Computed values

[DFT (LDA)] OsSbTe (space group P21/c), (010) surface, 9.8 Å film (remark: doubtful: it includes the strain energy of another functional's geometry): surface energy per unit area = 1.3 J/m²
[HSEsol] La1 Mg1 Ni2 Si2 (space group C2/m, No. 12), Fe_Ni, substitution level 1/8: density of states N(E) averaged over approximately E_F ± 0.4 eV = 0.425 states/eV per atom, spin polarization ratio near the Fermi energy = 8.24 %, total magnetization of the cell = 2.325 μ_B, maximum site-projected spin moment = 2.704 μ_B
[DFT (r2SCAN)] ordered Be2Hf0.75Zr0.25 (space group Fmmm, No. 69): average volume per atom = 13 A^3/atom
[r²SCAN+rVV10] Ga1 In3 N6 Sc2 (space group C2/m, No. 12), neutral In_Sc, vs. pure elements, 36 atoms/cell: formation energy = 4.3 eV
[PET-OMAD-S (machine-learned potential)] Ag6 Ca1 Sr2 (space group P6/mmm, No. 191): C44 = 18.92 GPa, polycrystalline Poisson's ratio ν (Hill average) = 0.322, aggregate compressional wave velocity V_P = 3.227 km/s, transverse elastic wave velocity in the polycrystal = 1.655 km/s, Debye temperature from elastic constants = 190.0 K
[DFT (r2SCAN)] Br4 Ca1 Rb2 (space group C2/m, No. 12), Se_Br (next to 2 Ca), substitution level 1/20: total magnetization of the cell = 1 μ_B
[EAM (force field)] Mo1 Ni5(100) surface (space group Cmmm, No. 65), 7.1 Å slab: surface energy per unit area = 1.8 J/m²
[HSE03] Ge1 Sc2(001) surface (space group P4/nmm, No. 129), 7.4 Å slab (remark: doubtful: it includes the strain energy of another functional's geometry): surface energy per unit area = 1.0 J/m²
[DFT-PBEsol] Al2CO (space group I-42d), neutral He interstitial, 32-atom cell: calculated max. energy gap near E_F = 1.809 eV, calculated E_gap (HOMO-LUMO) = 1.809 eV
[DFT-PBEsol] Ir1 Y5 Zn4 (space group P4/mmm, No. 123), neutral Ir_Zn (14-fold site), vs. pure elements, 40 atoms/cell: formation energy = -1.0 eV
[DFT (r2SCAN)] Ca1 Ge2 In2(11-20) surface (space group P-3m1, No. 164), 6.6 Å slab: vacuum work function = 4.3 eV
[HSE12] RbCrI3 (space group C2/m), (100) surface, 20.4 Å film: calculated band gap E_g = 2.7 eV
[DFT-PBEsol] Ca2VIr3 (space group P63/mmc), (10-10) surface, 4.7 Å film: vacuum work function = 3.1 eV
[BEEF-vdW] Ca2 O5 W1(001) surface (space group C2, No. 5), 5.4 Å slab: ionization potential = 5.4 eV
[DFT (r2SCAN)] La2 Mg5 Sc1(100) surface (space group I4/mmm, No. 139), 5.0 Å slab (remark: doubtful: the cells may differ in a second way, such as a distortion that only some of them made, so their differences needn't come from the stated change): film thickness measured between the outermost atomic centers = 3.064 Å
[DFT-PBEsol] In1 Ti1 (space group Pmma, No. 51): average volume per atom = 19 A^3/atom
[AM05] Co1 O4 Pd1 Zn1 (space group Imma, No. 74), Al_Zn, substitution level 1/4: density of states N(E) averaged over approximately E_F ± 0.4 eV = 0.572 states/eV per atom, spin polarization ratio near the Fermi energy = -27.51 %, total magnetization of the cell = 7.251 μ_B, maximum site-projected spin moment = 2.608 μ_B
[hybrid DFT (HSE06)] tetragonal perovskite cesium strontium chloride: calculated direct gap E_g,dir = 6.565 eV
[HSE03+SOC] ordered W0.5Mo0.5Al(110) surface (space group P4mm, No. 99), 9.1 Å slab: calculated band gap E_g = 0.0 eV
[hybrid DFT (HSE06)] Ag1 Cr4 Mn1 Se8 (space group I-4m2, No. 119), S_Se (next to 3 Cr and 1 Mn), substitution level 1/16: density of states N(E) averaged over approximately E_F ± 0.4 eV = 0.203 states/eV per atom, spin polarization ratio near the Fermi energy = 61.17 %, total magnetization of the cell = 32.01 μ_B, maximum site-projected spin moment = 4.421 μ_B
[DFT (r2SCAN)] Co1 Y3(001) surface (space group Pnma, No. 62), 12.3 Å slab: surface energy per unit area = 1.2 J/m²
[SevenNet-l3i5+D3(BJ) (machine-learned potential)] ordered CdGa4P4Se0.5S0.5 (space group Pm, No. 6): transverse elastic wave velocity in the polycrystal = 2.641 km/s, Debye temperature from elastic constants = 317.5 K
[HSEsol] Ba1 Ge2 Ni1 (space group P21/m, No. 11): density of states N(E) averaged over approximately E_F ± 0.4 eV = 0.442 states/eV per atom
[hybrid DFT (HSE06)] Al3 Co2 Ni1(11-20) surface (space group P3m1, No. 156), 8.1 Å slab: calculated band gap E_g = 0.0 eV
[PET-MAD-S 1.6 (machine-learned potential)] Ba1 In5 Y4(110) surface (space group P4/mmm, No. 123), 5.3 Å slab: surface energy per unit area = 0.8 J/m²
[r²SCAN+SOC] As2 Ba1 Pt2 (space group I4/mmm, No. 139), neutral V_Ba, vs. pure elements, 25 atoms/cell (remark: doubtful: it includes the strain energy of another functional's geometry): formation energy = 4.2 eV
[PBEsol+D3(BJ)] Ca1 Na2 O4 Zn2 (space group C2/m, No. 12), neutral Li_i, vs. pure elements, 27 atoms/cell (remark: doubtful: it includes the strain energy of another functional's geometry): formation energy = 0.0 eV
[DFT (r2SCAN)] C2 Ga2 Mn1 Mo3(11-20) surface (space group P3m1, No. 156), 4.5 Å slab: surface energy per unit area = 2.2 J/m²
[DFT (r2SCAN)] ordered Cd0.5Zn0.5S (space group P-4m2, No. 115), neutral V_Cd, 32 atoms/cell (remark: doubtful: the moment doesn't fit the electron count, so bands are partly filled on this k-mesh): calculated max. energy gap near E_F = 1.971 eV, calculated E_gap (HOMO-LUMO) = 0.000 eV
[DFT (r2SCAN)] Pb3 Yb1, (111) surface slab, ~8 Å thick: density of states N(E) averaged over approximately E_F ± 0.2 eV = 0.900 states/eV per atom
[N12-SX] Ca4IrO6 (space group R-3c): calculated max. energy gap near E_F = 2.861 eV, calculated E_gap (HOMO-LUMO) = 0.958 eV, maximum site-projected spin moment = 0.704 μ_B; vs expt.: ordered moment = 0.42 μB (for Ir, taking the moments' arrangement from a calculation, at 4 K, by neutron diffraction, on a powder)
[DFT (r2SCAN)] Ge3 Mg1 Sr1(001) surface (space group Cmcm, No. 63), 8.1 Å slab: surface energy per unit area = 0.7 J/m²